First-principles data

crystal & space group & system & experiment & method & remark & result \\
\hline
cubic FeSc$_{3}$O & Pm$\bar{3}$m, no. 221 & -1.5% biaxial strain parallel to (111) & - & PET-OMat-S (machine-learned potential) & without LO-TO splitting & highest zone-center phonon frequency 457 cm-1 \\
Sc2Te2S & R-3m & - & - & r2SCAN+D3(BJ) & - & volume 26 Å³/atom \\
trigonal GaInP$_{2}$ & P3m1, no. 156 & at 1.5 GPa & - & DFT (LDA) & - & volume 22 Å³/atom \\
tetragonal In$_{2}$Pt$_{3}$W & P4/mmm, no. 123 & at the lattice parameters of WNi$_{3}$In$_{2}$ & - & PET-OMat-S (machine-learned potential) & without LO-TO splitting & highest zone-center phonon frequency 229 cm-1 \\
orthorhombic B$_{3}$PAsSb & Imm2, no. 44 & at 6 GPa & - & OFR2 & - & volume 14 Å³/atom \\
monoclinic SeS$_{2}$ & C2, no. 5 & +1% [010] uniaxial strain & - & r2SCAN+D3(BJ) & - & energy relative to the unstrained cell 0.021 meV/atom; uniaxial stress, positive in tension 0.074 GPa \\
orthorhombic Mg$_{2}$SiO$_{4}$ & Cmc2$_{1}$, no. 36 & at 5 GPa & Mg2SiO4 (spinel, Fd-3m) at ambient pressure: highest zone-centre phonon 837 cm⁻¹ (powder, micro-Raman) & DFT-PBEsol & without LO-TO splitting & highest zone-center phonon frequency 897 cm-1 \\
orthorhombic NiPt$_{2}$Y$_{2}$ & Immm, no. 71 & - & - & DFT-r2SCAN & - & calculated band gap 0.0 eV \\
tetragonal Ba$_{4}$SSe$_{3}$ & P4/mmm, no. 123 & - & - & DFT-PBEsol & without LO-TO splitting & highest zone-center phonon frequency 192 cm-1 \\
tetragonal Ru$_{3}$WSi$_{2}$ & P4/mmm, no. 123 & - & - & DFT-r2SCAN & - & density of states within about 0.4 eV of the Fermi level 0.385 states/eV per atom \\
tetragonal InCu$_{2}$Co & P4/mmm, no. 123 & - & - & DFT-PBEsol & - & bulk modulus 157 GPa \\
ScB4N5 & I-4m2 & - & - & DFT-PBEsol & - & lowest optical phonon at the zone centre (negative if imaginary) 41.07 cm⁻¹ \\